Simulation summary

Compound; Symmetry; System; lab value; Theory; Remark; Result
PZT 50/50 (Pb2ZrTiO6); #25; -; -; LDA+U; doubtful; hole conductivity effective mass (directional harmonic mean) 0.538 m0
sodium carbonate (Na2CO3); #194; +4.5% biaxial strain in the (0001) plane, other dimensions held; -; WC; doubtful; hole conductivity effective mass (directional harmonic mean) 2.434 m0
beta-Si3N4; P63/m; +2.25% biaxial strain in the (0001) plane; -; GGA-PBEsol; doubtful; hole conductivity effective mass (directional harmonic mean) 8.890 m0
BaSrHfZrO6; P2/m; -; -; r²SCAN; doubtful; hole conductivity effective mass (directional harmonic mean) 1.280 m0
bismuth oxyselenide (Bi2O2Se); #139; -; hole mass 2.41 m_e (single crystal, longitudinal, ARPES); GGA-PBE; -; hole conductivity effective mass (directional harmonic mean) 0.493 m0
Bi4GeSnTe8; -; nanosheet; -; GGA-PBE; -; hole conductivity effective mass (directional harmonic mean) 0.669 m0
antiferrodistortive STO; -; +3% uniaxial strain along [001]; -; GGA-PBEsol; doubtful; hole conductivity effective mass (directional harmonic mean) 2.856 m0
magnesium nitride chloride (Mg2NCl); #166; +4.5% shear strain between [11-20] and [1-100]; -; LDA; doubtful; hole conductivity effective mass (directional harmonic mean) 0.651 m0
InN4Sc2Y; #139; +2.25% shear strain between [110] and [001]; -; r2SCAN+rVV10; doubtful; hole conductivity effective mass (directional harmonic mean) 0.531 m0
Bi2S3Sb2Te3; #8; -1% biaxial strain in the (010) plane; -; PBE+D3(BJ); -; "hole conductivity effective mass (directional harmonic mean) 0.143 m0; strain energy per atom 1.306 meV per atom; average in-plane stress (tensile positive) -0.728 GPa"
Bi2FeLuO6; #146; -; -; GGA-PBE; -; "hole conductivity effective mass (directional harmonic mean) 2.973 m0; largest local spin magnetic moment μ_spin 3.962 μ_B"
tetragonal bismuth chloride oxide; -; -; -; GGA-PBEsol; -; hole conductivity effective mass (directional harmonic mean) 1.034 m0
O4SiSn; #164; -; -; GGA-PBE; -; hole conductivity effective mass (directional harmonic mean) 2.421 m0
AlO6Sn2Ta; #123; -; -; GGA-PBEsol; -; hole conductivity effective mass (directional harmonic mean) 0.348 m0
GeC; F-43m; on the lattice of SiC; -; SCAN; -; hole conductivity effective mass (directional harmonic mean) 0.353 m0
HfO6Pb2Sn; #25; -; -; RPBE; doubtful; hole conductivity effective mass (directional harmonic mean) 0.969 m0